DFT (PBEsol) run on Mn-Ru-Co-Pb compound MnRuCo2Pb2 (space group P-3m1), +0.75% uniaxial strain along [1-100] finished: DOS near EF (about ±0.2 eV) = 0.570 states/eV per atom, degree of spin polarisation around EF = 21.93 %, maximum local spin moment = 3.503 Bohr magnetons
r2SCAN meta-GGA run on rocksalt indium monoarsenide (space group Fm-3m) finished: DOS near EF (about ±0.2 eV) = 0.538 states/eV per atom, Fermi-surface average of vF = 7.989 10⁵ m/s, energy difference ΔE with respect to the wurtzite phase = 226.3 meV per atom
r2SCAN meta-GGA run on potassium tetrafluoroargentate(II) (K2AgF4) (space group I4/mmm), +0.75% biaxial strain in the (110) plane finished: DOS near EF (about ±0.2 eV) = 0.350 states/eV per atom, strain energy = 0.150 meV per atom, mean in-plane stress σ∥ (positive = tensile) = 0.373 GPa
DFT (PBEsol) run on molybdenum iron boride (MoFe2B4) (space group Immm), -1.5% uniaxial strain along [001] finished: DOS near EF (about ±0.2 eV) = 0.519 states/eV per atom, degree of spin polarisation around EF = -59.29 %, maximum local spin moment = 0.687 Bohr magnetons, strain energy = 2.948 meV per atom, applied uniaxial stress (σ > 0 for tension) = -7.869 GPa
PW91 run on Al1 As1 B1 Sb1 (space group R3m), +1.5% biaxial strain in the (0001) plane, other dimensions held finished: DOS near EF (about ±0.2 eV) = 0.136 states/eV per atom
revPBE run on Ge1 Ni2 Pt2 Si3 (space group Pm), +3.6% uniaxial strain along [001] finished: DOS near EF (about ±0.2 eV) = 0.302 states/eV per atom
DFT (PBEsol) run on 1T-titanium(IV) telluride finished: DOS near EF (about ±0.2 eV) = 0.484 states/eV per atom, Fermi-surface average of vF = 4.584 10⁵ m/s
DFT-LDA run on aluminum monophosphide (AlP) (space group P-6m2) finished: DOS near EF (about ±0.2 eV) = 0.315 states/eV per atom, Fermi-surface average of vF = 11.48 10⁵ m/s, energy difference ΔE with respect to the zincblende phase = 420.0 meV per atom
DFT (PBE) run on As3 B1 In2 (space group P3m1) finished: DOS near EF (about ±0.2 eV) = 0.071 states/eV per atom, shear modulus (VRH average) = 24.45 GPa, Hill Young's modulus EH = 64.27 GPa, single-crystal elastic constant C11 = 78.88 GPa, single-crystal elastic constant C12 = 45.34 GPa, single-crystal elastic constant C13 = 35.15 GPa
DFT (PBE) run on AlB2-type titanium diboride, +2.25% shear strain between [0001] and [1-100] finished: DOS near EF (about ±0.2 eV) = 0.131 states/eV per atom, strain energy = 3.480 meV per atom, shear stress σs = 5.800 GPa
DFT (PBE) run on B11 TiAg finished: DOS near EF (about ±0.2 eV) = 0.510 states/eV per atom
vdW-DF2 run on Mg-Sc-Ta compound Mg2ScTa (space group Pmm2) finished: DOS near EF (about ±0.2 eV) = 0.924 states/eV per atom
DFT (PBEsol) run on Co-Ag-Ir compound CoAgIr (space group Imm2) finished: DOS near EF (about ±0.2 eV) = 0.907 states/eV per atom, Fermi-surface average of vF = 3.106 10⁵ m/s, degree of spin polarisation around EF = -6.67 %, maximum local spin moment = 1.572 Bohr magnetons
DFT (PBEsol) run on Cu3Au-type PdAu3 finished: DOS near EF (about ±0.2 eV) = 0.349 states/eV per atom
DFT (PBE) run on Bi1 Nb2 S4 Sb1 (space group P-3m1), -0.5% biaxial strain in the (0001) plane finished: DOS near EF (about ±0.2 eV) = 0.243 states/eV per atom, strain energy = 0.793 meV per atom, mean in-plane stress σ∥ (positive = tensile) = -1.004 GPa
r2SCAN meta-GGA run on Ni-Mn-In compound Ni2MnIn (space group Fm-3m) finished: DOS near EF (about ±0.2 eV) = 0.704 states/eV per atom, Fermi-surface average of vF = 4.501 10⁵ m/s, degree of spin polarisation around EF = -51.13 %, maximum local spin moment = 3.905 Bohr magnetons; vs experiment: ordered moment = 3.7 μB (for Mn, 15 K, XMCD)
DFT (PBEsol) run on chromium vanadium phosphide (CrVP2) (space group P-3m1), on the lattice of CrVAs2 finished: DOS near EF (about ±0.2 eV) = 0.730 states/eV per atom, Fermi-surface average of vF = 2.521 10⁵ m/s, degree of spin polarisation around EF = 6.07 %, maximum local spin moment = 2.355 Bohr magnetons
DFT (PBEsol) run on Heusler LiPd2Si finished: DOS near EF (about ±0.2 eV) = 0.417 states/eV per atom, Fermi-surface average of vF = 7.660 10⁵ m/s, shear modulus (VRH average) = 46.96 GPa, Hill Young's modulus EH = 128.2 GPa, single-crystal elastic constant C11 = 185.4 GPa, single-crystal elastic constant C12 = 145.7 GPa
r2SCAN meta-GGA run on iron platinum (FePt) (space group R-3m) finished: DOS near EF (about ±0.2 eV) = 0.775 states/eV per atom, Fermi-surface average of vF = 4.566 10⁵ m/s, degree of spin polarisation around EF = -59.85 %, maximum local spin moment = 3.136 Bohr magnetons; vs experiment: FePt (CuAuI type, P4/mmm): ordered moment = 2.8 μB (for Fe, 300 K, atomically ordered)
RPBE run on tantalum niobium nitride (TaNbN2) (space group P3m1) finished: DOS near EF (about ±0.2 eV) = 0.245 states/eV per atom, Fermi-surface average of vF = 3.306 10⁵ m/s
DFT (PBEsol) run on Hf2CSn MAX phase (space group P63/mmc) finished: DOS near EF (about ±0.2 eV) = 0.375 states/eV per atom
DFT (PBE) run on Co-Pt compound CoPt (space group P-6m2), on the lattice of CoCu finished: DOS near EF (about ±0.2 eV) = 0.819 states/eV per atom, Fermi-surface average of vF = 4.566 10⁵ m/s, degree of spin polarisation around EF = -62.41 %, maximum local spin moment = 1.726 Bohr magnetons; vs experiment: unstrained CoPt (CuAuI type, P4/mmm): ordered moment = 1.6 μB (for Co, ordered)
r2SCAN meta-GGA run on C2 Ge1 Si3 (space group I-4m2) finished: DOS near EF (about ±0.2 eV) = 0.184 states/eV per atom
DFT (PBEsol) run on Ti-Au-Cu compound TiAuCu2 (space group P4/mmm) finished: DOS near EF (about ±0.2 eV) = 0.799 states/eV per atom, degree of spin polarisation around EF = 23.28 %, maximum local spin moment = 0.341 Bohr magnetons
r2SCAN meta-GGA run on TiNb2TaC4 (space group P2/m), +1.5% uniaxial strain along [100] finished: DOS near EF (about ±0.2 eV) = 0.335 states/eV per atom, strain energy = 3.738 meV per atom, applied uniaxial stress (σ > 0 for tension) = 7.335 GPa
r2SCAN meta-GGA run on lead ruthenium tantalum oxide (Pb2RuTaO6) (space group Fm-3m), at 4 GPa finished: DOS near EF (about ±0.2 eV) = 0.280 states/eV per atom, degree of spin polarisation around EF = -99.41 %, maximum local spin moment = 0.782 Bohr magnetons
WC run on SrRu2As2 (space group I4/mmm), -2% uniaxial strain along [100] finished: DOS near EF (about ±0.2 eV) = 0.366 states/eV per atom
optB88-vdW run on WTiO4 (space group Cmmm), at 4 GPa finished: DOS near EF (about ±0.2 eV) = 0.627 states/eV per atom
AM05 run on Ir-Co compound IrCo (space group R-3m), +0.8% uniaxial strain along [11-20] (remark: not the ground state) finished: DOS near EF (about ±0.2 eV) = 1.383 states/eV per atom, Fermi-surface average of vF = 3.976 10⁵ m/s, degree of spin polarisation around EF = -6.15 %, maximum local spin moment = 1.311 Bohr magnetons, strain energy = 1.191 meV per atom, applied uniaxial stress (σ > 0 for tension) = 3.852 GPa
DFT (PBEsol) run on Sr2TiNbO6 (space group Fm-3m), +1.5% uniaxial strain along [110] finished: DOS near EF (about ±0.2 eV) = 0.206 states/eV per atom, strain energy = 2.045 meV per atom, applied uniaxial stress (σ > 0 for tension) = 3.606 GPa
DFT-LDA run on Hf2 N1 S1 (space group P4/mmm) finished: DOS near EF (about ±0.2 eV) = 0.515 states/eV per atom, Fermi-surface average of vF = 8.133 10⁵ m/s
rSCAN run on face-centered cubic hafnium metal finished: DOS near EF (about ±0.2 eV) = 1.405 states/eV per atom, Fermi-surface average of vF = 4.592 10⁵ m/s